First-principles data

Nb₃Te₄ (P6₃/m)
functional: PBEsol, Reuss's bound at 300 K
Reuss-averaged bulk modulus at 300 K (PBEsol): 64.6 GPa
experiment: bulk modulus 70 GPa (synchrotron powder X-ray diffraction in a diamond anvil cell)

NaBa₂BiO (P4/mmm)
functional: PBEsol, Reuss's bound at 300 K
Reuss-averaged bulk modulus at 300 K (PBEsol): 38 GPa